Task: estimate the PET-OMat-S (machine-learned potential) result for Ru5Pt (P-6m2).
Answer: isotropic shear modulus μ (Hill approximation) 140.6 GPa, modulus of elasticity (Hill average) 362.2 GPa, elastic stiffness coefficient c11 498.2 GPa, elastic stiffness coefficient c12 182.2 GPa, elastic stiffness coefficient c13 165.4 GPa and elastic stiffness coefficient c33 536.3 GPa

Q: What does LDA give for La2NiO6Ti (Fm-3m)?
A: The net magnetization is 0.20 μB per atom.

Task: estimate the SevenNet-l3i5 (machine-learned potential) result for CuO4Zn3 (Cm).
Answer: lowest ω_opt(Γ) (< 0 if imaginary) 67.11 1/cm

Q: What does HSE06@PBE give for rock salt ClNa (Fm-3m) (at 4 GPa)?
A: The calculated lowest direct band-gap energy E_dir is 7.027 eV.
Measurements on ClNa (Fm-3m) at ambient pressure find a band gap of 8.6 eV (298 K).

Task: estimate the PET-MAD-S 1.6 (machine-learned potential) result for C2SiZr (P3m1).
Answer: ΔHf -0.16 eV/atom

Q: What does PBE give for fcc Ca (Fm-3m)?
A: The volume per atom is 42.3 Å³ per atom.
In the lab, Ca (Fm-3m) shows a volume of 43.34 Å³/atom (diffraction).

Task: estimate the PBEsol result for Ni3Sn4 (C2/m) (-3% biaxial strain in the (100) plane, other dimensions held).
Answer: mean distance to the closest neighbouring atom 2.513 Å, shortest Ni–neighbor distance in the first coordination shell 2.476 Å and longest Ni bond length in the first coordination shell 2.714 Å

Task: estimate the r2SCAN result for AlAs4Ga3 (P3m1) (+2.4% uniaxial strain along [0001]).
Answer: volume per atom 23.2 Å³ per atom

Q: What does GFN1-xTB (tight binding) give for Si5Sn (Amm2)?
A: The volume per atom is 23.4 Å³ per atom.

Task: estimate the HSE06@PBE result for wurtzite ZnTe (P63mc).
Answer: calculated lowest direct band-gap energy E_dir 1.922 eV
Experiment gives ZnTe (P63mc) a band gap of 2.3 eV (nanostructure, micro-photoluminescence of single nanowires at room temperature).

Task: estimate the PBE result for AlN6Sc3Y2 (C2/m) (at 15 GPa) (remark: doubtful: the gap is so narrow that the bands may be crossed or inverted).
Answer: calculated band gap 0.08 eV

Task: estimate the PBEsol result for LuScSi2O7 (C2).
Answer: shortest Si–neighbor distance in the first coordination shell 1.631 Å and longest Si bond length in the first coordination shell 1.643 Å